SnPb2S2Se in Cm, no. 8 / PBE / bulk modulus K 39 GPa
Sc2InAl2N5 in R-3m / PET-OMat-S (machine-learned potential) / bulk modulus K 200 GPa
GaMg2CuS4 in I-42m, no. 121 / SevenNet-0 (machine-learned potential) / bulk modulus K 62 GPa
Cd3SSeTe in Cm, no. 8 / SevenNet-l3i5 (machine-learned potential) / bulk modulus K 44 GPa
Si5Ge2Sn3 in R3m / MACE-MPA-0 (machine-learned potential) / bulk modulus K 69 GPa
LiNa3O2 in Ibam / MACE-MPA-0 (machine-learned potential) / bulk modulus K 34 GPa
InN in F-43m / r²SCAN / bulk modulus K 140 GPa; vs measured: InN (wurtzite, P63mc): bulk modulus 144 GPa (X-ray diffraction)
PbSnSi4Ge6 in C2, no. 5 / GFN1-xTB (tight binding) / bulk modulus K 69 GPa
NiPtCo in Imm2, no. 44 / SevenNet-l3i5 (machine-learned potential) / bulk modulus K 232 GPa
SnGeSi8C10 in Pm, no. 6 / GFN1-xTB (tight binding) / bulk modulus K 197 GPa
Mg3CdSeTe2S in Pmm2, no. 25 / PBEsol / bulk modulus K 44 GPa
AlB2-type hafnium diboride in P6/mmm, no. 191 / r²SCAN / bulk modulus K 262 GPa; vs measured: bulk modulus 282 GPa (powder, radial X-ray diffraction under pressure)
GaAlIn3AsSb4 in Cm, no. 8 / PET-MAD-S 1.6 (machine-learned potential) / bulk modulus K 47 GPa
Ga2In4P3Sb3 in C2, no. 5 / PET-MAD-S 1.6 (machine-learned potential) / bulk modulus K 55 GPa
Al3AsSb2 in Imm2, no. 44 / PET-OMat-S (machine-learned potential) / bulk modulus K 54 GPa
zinc-blende InSb in F-43m / revPBE+D3(BJ) / bulk modulus K 45 GPa; vs measured: bulk modulus 46.9 GPa (298 K, from single-crystal elastic constants)
MgCdCl4 in C2/m / PBE+D3(BJ) / bulk modulus K 23 GPa
InGaAl2O6 in R3 / SevenNet-0 (machine-learned potential) / bulk modulus K 192 GPa
Sn2Zn2As3P in C2, no. 5 / MACE-MPA-0+D3(BJ) (machine-learned potential) / bulk modulus K 72 GPa
BiAgCs2I4Br2 in I4/mmm, no. 139 / PBEsol / bulk modulus K 24 GPa
GaBP2 in R3m, no. 160 / PET-OMat-S (machine-learned potential) / bulk modulus K 104 GPa
Na2HF in P4/mmm / r2SCAN+D3(BJ) / bulk modulus K 40 GPa
Ge3C in P3m1, no. 156 / PET-MAD-S 1.6 (machine-learned potential) / bulk modulus K 94 GPa
SnSiC2 in P-4m2 / PBEsol / bulk modulus K 175 GPa
Ga3AlAs2Bi2 in Cm, no. 8 / PET-MAD-S 1.6+D3(BJ) (machine-learned potential) / bulk modulus K 54 GPa
SnSi4Ge5 in I-4, no. 82 / PET-MAD-S 1.6+D3(BJ) (machine-learned potential) / bulk modulus K 74 GPa
Ga2TeS2 in P1, no. 1 / PET-OMAD-S (machine-learned potential) / bulk modulus K 27 GPa
AlNiCo in P3m1, no. 156 / EAM (force field) / bulk modulus K 186 GPa
AlGaSc2N4 in I-4, no. 82 / PET-OMat-S (machine-learned potential) / bulk modulus K 155 GPa
InZrN2 in P4/mmm, no. 123 / PBE / bulk modulus K 185 GPa
Cd2Zn6S6TeSe in Pm / PET-OMat-S (machine-learned potential) / bulk modulus K 57 GPa
PtSnS2Se2 in C2/m, no. 12 / PBE+D3(BJ) / bulk modulus K 38 GPa